Within hybrid DFT (HSE06), MgZnC (No. 216) is found to have a calculated band gap of 1.46 eV.
Within hybrid DFT (HSE06), Cs2VOF5 (No. 8) is found to have a calculated band gap of 4.88 eV.
BeB2Se4 (I-4) was studied in DFT (r2SCAN), where its calculated band gap equals 2.41 eV.
Within an optimally tuned hybrid with spin-orbit coupling, KMgAs (P4/nmm) is found to have a calculated band gap of 2.41 eV.
magnesium hydroxyfluoride (No. 31) was studied in hybrid DFT (HSE06), where its calculated band gap equals 7.02 eV.
Within DFT-PBE, NaCaBi (No. 194) is found to have a calculated band gap of 0.00 eV.
Within HSE06+D3, potassium monoxide (No. 194) is found to have a calculated band gap of 4.30 eV.
Within hybrid DFT (HSE06), InTiTaO6 (Pc) is found to have a calculated band gap of 4.16 eV.
Within hybrid DFT (HSE06), ZrTiO4 (P2/c) is found to have a calculated band gap of 4.75 eV. As measured, ZrTiO4 (alloy, Pbcn) has a band gap of 3.65 eV (diffuse reflectance at room temperature).
Within hybrid DFT (HSE06), strontium molybdate (No. 141) is found to have a calculated band gap of 5.42 eV.
AgBiTi2O6 (Cm) (start: r²SCAN) was studied in GW (G₀W₀@r²SCAN), where its calculated band gap equals 3.47 eV.
Pd5InSb (No. 123) was studied in DFT-PBE, where its calculated band gap equals 0.00 eV.